DFT results

r2SCAN run on MgCaSrBa (space group P4mm), (1,1) superlattice finished: bulk elastic modulus = 15 GPa
LDA (VWN) run on Co2Mn2TiZr (space group Imm2), (1,1) superlattice finished: electronic density of states near the Fermi level (within about 0.4 eV) = 1.305 states/eV per atom, electron spin polarization in an energy window around E_F = -2.62 %, maximum local spin moment = 0.423 μB
r²SCAN+rVV10 run on PtNiNb2Ge2 (space group Pmc21), (1,1) superlattice finished: electronic density of states near the Fermi level (within about 0.4 eV) = 0.577 states/eV per atom
GFN1-xTB (tight binding) run on NbSeS (space group R3m), 1 + 1 superlattice (remark: doubtful: it relaxed to a cell whose proportions differ from the given one's by over 8%) finished: stiffness matrix element C33 = 215.9 GPa, stiffness matrix element C44 = 17.65 GPa, Poisson's ratio (Voigt–Reuss–Hill average) = 0.334
PBEsol run on Ca2CdZnSe2S2 (space group Pmm2), 1 + 1 superlattice finished: ΔH_f = -1.17 eV atom⁻¹
LDA run on C15 V2Zr finished: electronic density of states near the Fermi level (within about 0.4 eV) = 1.649 states/eV per atom
HSE06 run on wurtzite zinc(II) oxide (space group P63mc) finished: stiffness matrix element C44 = 42.86 GPa, Poisson's ratio (Voigt–Reuss–Hill average) = 0.354, aggregate compressional wave velocity V_P = 6.052 km s⁻¹, v_t (polycrystal) = 2.879 km s⁻¹, elastic-constant Debye temperature T_D = 421.8 K; vs expt.: C44 42.47 GPa, Poisson's ratio 0.357 (wurtzite, single crystal, 293 K, Hill average from single-crystal constants, ultrasonic pulse), longitudinal speed of sound 6.4 km/s (300 K), transverse speed of sound 2.73 km/s (303 K), Debye temperature 416 K (wurtzite, calorimetric, low-temperature limit)
r2SCAN run on IrCoW2 (space group Pmma), (2,2) superlattice finished: mean interatomic distance between cobalt and its 12 nearest neighbouring atoms = 2.675 Å
PBEsol run on iron carbide (Fe3C) (space group P6322) finished: volume = 9.7 A^3/atom; vs expt.: Fe3C (Pnma): volume 9.67 Å³/atom (100 K, diffraction)
r2SCAN run on InTiCu6 (space group P21/m), (2,2) superlattice finished: volume = 13.2 A^3/atom
PBEsol run on Al2PtIr (space group Fm-3m), (1,1) superlattice finished: volume = 13.9 A^3/atom
PET-OMAD-S (machine-learned potential) run on Ga2Ir (space group C2/m) finished: ΔH_f = -0.41 eV atom⁻¹
HSE06 run on Sc2LaSi (space group Cmcm) finished: electronic density of states near the Fermi level (within about 0.4 eV) = 0.919 states/eV per atom